First-principles data

Se3Te3 (space group R-3)
functional: r2SCAN
volume: 34 Å³ per atom

InMoO6Sc (space group Pnc2)
functional: r2SCAN
volume: 12 Å³ per atom

PtSi2 (space group Pnnm)
functional: r2SCAN
volume: 16 Å³ per atom

Al3B16Mg4Sc (space group P6/mmm)
functional: r2SCAN
volume: 9 Å³ per atom

Zr3TaO3NS4 (space group P21)
functional: r2SCANh
volume: 15 Å³ per atom

Hf2Te3 (space group R-3)
functional: r2SCAN+rVV10
volume: 28 Å³ per atom

DyGaSn (space group P6_3/mmc)
functional: r2SCAN
volume: 24 Å³ per atom

BiFO4W (space group P2_1/c)
functional: r2SCAN+rVV10
volume: 15 Å³ per atom

As2NaSn2 (space group R-3m)
functional: vdW-DF3-opt2
volume: 26 Å³ per atom
lab value: volume = 25.55 Å³/atom (diffraction)

KNaLiAs (space group R3m)
functional: r2SCAN
volume: 26 Å³ per atom

Ge2SbSc3Te8 (space group Cm)
functional: r2SCAN+rVV10
volume: 30 Å³ per atom

BaCd2Li3Sb4Y (space group P2_1/m)
functional: r2SCAN
volume: 27 Å³ per atom

alpha-F3Fe
functional: r2SCAN+U
volume: 13 Å³ per atom
lab value: volume = 12.98 Å³/atom (diffraction)

CuHfSi2 (space group P4/nmm)
functional: PBEsol
volume: 15 Å³ per atom

HfNNb4 (space group P4/nmm)
functional: r2SCAN
volume: 16 Å³ per atom

Si10Ta2W3 (space group C2/m)
functional: r2SCAN
volume: 14 Å³ per atom

Cu3In6SiTe13Tl (space group P1)
functional: r2SCAN
volume: 34 Å³ per atom

CuGd2MnO6 (space group P2_1/c)
functional: r2SCAN+U
volume: 11 Å³ per atom

Al4Sc3Se (space group P4/mmm)
functional: r2SCAN
volume: 19 Å³ per atom

ScSe2Y (space group R-3m)
functional: r2SCAN
volume: 22 Å³ per atom

Ba4HfLu4O12 (space group P-3)
functional: r2SCAN
volume: 16 Å³ per atom

Li2Cu4TiWTe8 (space group I-4m2)
functional: HSE06
volume: 30 Å³ per atom

BiO2Tl (space group Pbcm)
functional: r2SCAN
volume: 22 Å³ per atom

CaO11V4 (space group Cmcm)
functional: r2SCAN
volume: 15 Å³ per atom

C8GeSi7 (space group C2)
functional: r2SCAN
volume: 11 Å³ per atom

Au2Ta (space group I4/mmm)
functional: r2SCAN+rVV10
volume: 17 Å³ per atom

InLiSb4 (space group F222)
functional: r2SCAN+rVV10
volume: 31 Å³ per atom

P2O5 (space group C2/c)
functional: PBEsol
volume: 10 Å³ per atom
lab value: P2O5 (Pnma): volume = 11.50 Å³/atom (233 K, diffraction)

GaN2Sc (space group P3m1)
functional: r2SCAN+rVV10
volume: 12 Å³ per atom

BaO3Sn (space group P6_3/mmc)
functional: HSE06
volume: 15 Å³ per atom
lab value: BaO3Sn (Pm-3m): volume = 13.87 Å³/atom (diffraction)

BaF4O3Ti2 (space group C2/m)
functional: r2SCANh
volume: 13 Å³ per atom

AlBe2LiS4 (space group Pna2_1)
functional: r2SCAN
volume: 17 Å³ per atom